First-principles data

Compound; Symmetry; System; Method; Remark; Highest Γ-point phonon frequency [cm^-1]; observed
TiGa; P4/nmm; on the lattice of TiAl; r2SCAN meta-GGA; without LO-TO splitting; 228; -
V2NbTiN4; P3m1, trigonal; -; PET-OMat-S (machine-learned potential); without LO-TO splitting; 695; -
NaTlCl3; Fm-3m; -; DFT-LDA; without LO-TO splitting; 254; -
wurtzite GaN; P63mc; -; DFT-LDA; without LO-TO splitting; 698; highest zone-centre phonon = 692 cm⁻¹ (300 K, inelastic x-ray scattering)
ordered Ga0.5Al0.5P; P3m1, trigonal; -; PET-OMat-S (machine-learned potential); without LO-TO splitting; 425; -
Pt2AlCu9; P4/mmm; -; MACE-MPA-0 (machine-learned potential); without LO-TO splitting; 278; -
ordered Ge0.375Si0.625; Amm2, orthorhombic; +2% biaxial strain in the (100) plane; WC; without LO-TO splitting; 466; -
CsCdIBr2; P4/mmm; -; PET-OMAD-S (machine-learned potential); without LO-TO splitting; 148; -
IrRu; P-6m2, hexagonal; -; DFT (PBE); without LO-TO splitting; 219; -
HfGeSiO6; P2; -; MACE-MPA-0 (machine-learned potential); without LO-TO splitting; 997; -
Ca3CTe; Pm-3m, cubic; -; rSCAN; without LO-TO splitting; 345; -
CoRuAl2; P4/mmm; -1.5% uniaxial strain along [001]; DFT (PBEsol); without LO-TO splitting; 399; -
WMoSe4; -; sheet; r2SCAN meta-GGA; without LO-TO splitting; 341; -
ZrGeO4; P4/mmm, tetragonal; -; DFT (PBEsol); without LO-TO splitting; 674; ZrGeO4 (I41/a): highest zone-centre phonon = 802 cm⁻¹ (powder, Raman spectroscopy)
SiWO5; Pmma, orthorhombic; -; CHGNet 0.3.0 (machine-learned potential); without LO-TO splitting; 980; -
Al3Rh; Pm-3m, cubic; -2% uniaxial strain along [111]; PET-OMat-S (machine-learned potential); without LO-TO splitting; 366; -